Calculated properties

rhombohedral Bi2ScAlO6 (R3), biaxially strained by +1.5% in the (0001) plane; r²SCAN; strain normal to the (0001) plane: -0.495 %
HfNScSn (P$\bar{6}$m2, #187); r²SCAN; formation energy: -1.29 eV/atom
CsH$_2$Na (R3m, #160); HSE; calculated smallest direct gap: 3.589 eV; elastic constant C11: 24.21 GPa; elastic constant C12: 12.60 GPa; elastic constant C13: 3.18 GPa; elastic constant C33: 41.67 GPa; elastic constant C44: 2.67 GPa
chalcopyrite CdGeP2 (I-42d), -1.5% uniaxial strain along [001], other dimensions held; PET-OMat-S (machine-learned potential); lowest optical phonon at the zone centre (negative if imaginary): 61.67 cm⁻¹
Ca$_2$LuS$_3$ (P$\bar{3}$m1, #164); r²SCAN; lowest optical phonon at the zone centre (negative if imaginary): 104.0 cm⁻¹
SiO2 (C2221), +3% uniaxial strain along [001]; optB88-vdW; energy relative to the unstrained cell: 2.786 meV/atom; uniaxial stress, positive in tension: 1.726 GPa
lutetium titanate (C2/m, #12), -1.5% uniaxial strain parallel to [001]; PET-OMat-S (machine-learned potential); lowest optical phonon at the zone centre (negative if imaginary): 102.5 cm⁻¹
CaCO3 (Ama2); DD-r2SCANH; calculated smallest direct gap: 9.350 eV
Al$_2$O$_5$Zr (Cmcm, #63), (001) in-plane biaxial strain of -1%; rigid-ion Morse (force field); energy relative to the unstrained cell: 2.455 meV/atom; mean in-plane stress, positive in tension: -3.540 GPa
Br$_2$HfI$_4$Ru (C2/m, #12); rVV10; formation energy: -1.03 eV/atom
BaCaCs$_2$Se$_4$Zn (Cm, #8), (010) in-plane biaxial strain of +3%; r²SCAN; lowest optical phonon at the zone centre (negative if imaginary): 24.34 cm⁻¹; mean electronic relative permittivity: 3.983; long-wavelength refractive index (mean over directions): 1.996
Hf$_2$O$_8$SiSn (Cmmm, #65); r²SCAN; transverse speed of sound in a polycrystal: 3.971 km/s; elastic Debye temperature: 590.2 K
Hg$_3$Te$_5$Zn$_2$ (I$\bar{4}$m2, #119), +2.4% [001] uniaxial strain, lateral dimensions fixed; r²SCAN; lowest optical phonon at the zone centre (negative if imaginary): 17.64 cm⁻¹
MgSn$_3$Sr (I$\bar{4}$m2, #119); r²SCAN; density of states within about 0.2 eV of the Fermi level: 0.418 states/eV per atom
h-ScN (P63/mmc); WC; calculated band gap: 0.38 eV [expt.: ScN (rock salt, Fm-3m): band gap = 1.2 eV (ARPES)]
Al$_2$BGaSb$_4$ (Pmm2, #25); SOGGA11-X; calculated band gap: 2.12 eV
CaClNSr (R$\bar{3}$m, #166); PET-OMAD-S+D3(BJ) (machine-learned potential); shear modulus (Hill average): 38.76 GPa; Young's modulus (Hill average): 96.39 GPa; elastic constant C11: 117.9 GPa; elastic constant C12: 33.69 GPa; elastic constant C13: 37.95 GPa; elastic constant C33: 108.5 GPa
ClF (P21/c), at 6 GPa; PET-OMat-S+D3(BJ) (machine-learned potential); lowest optical phonon at the zone centre (negative if imaginary): 90.33 cm⁻¹
Cd$_3$MgO$_4$ (P$\bar{4}$3m, #215), -0.75% uniaxial strain parallel to [110]; HSE; calculated band gap: 1.82 eV
SnCdHgZnS4 (Pm); BEEF-vdW; volume: 28.5 Å³/atom
AlNi$_4$Sc (Cmmm, #65); HSE; elastic Debye temperature: 475.0 K
CaHfO$_5$Si (C2/c, #15); SevenNet-0+D3(BJ) (machine-learned potential) (remark: without LO-TO splitting); highest zone-center phonon: 949 cm-1
Al$_2$GaN$_3$ (P6$_3$mc, #186); HSE03; calculated band gap: 4.34 eV [expt.: Al2GaN3 (alloy, P63mc): band gap = 4.87 eV (film, optical transmittance and reflectance)]
Al$_4$SSn$_2$Te (I$\bar{4}$, #82); MN15; calculated smallest direct gap: 2.657 eV
AsGa$_3$P$_2$ (Pmn2$_1$, #31); HSE; calculated band gap: 2.03 eV
MgN$_2$Ti (R$\bar{3}$m, #166), (0001) in-plane biaxial strain of +1%; HSE; calculated smallest direct gap: 2.561 eV; energy relative to the unstrained cell: 3.111 meV/atom; mean in-plane stress, positive in tension: 5.765 GPa
SrCaIn4O8 (F-43m); MGGAC; electron effective mass: 0.31 m_e
tantalum dioxide (P4$_2$/mnm, #136), at the lattice parameters of VO$_2$; SCAN+rVV10; density of states within about 0.2 eV of the Fermi level: 0.409 states/eV per atom
CsLiMgO$_2$ (C2/m, #12); HSE; calculated band gap: 5.07 eV
Ga$_4$GeSe$_4$Sn$_3$ (Cm, #8); HSE06+D3(BJ); calculated band gap: 0.00 eV
MgTe$_6$Zn$_5$ (Pmm2, #25); GGA-PBEsol; transverse speed of sound in a polycrystal: 1.978 km/s; elastic Debye temperature: 214.9 K
MoPt2-type Pt$_2$W, -1.5% uniaxial strain parallel to [100]; HSE; calculated band gap: 0.00 eV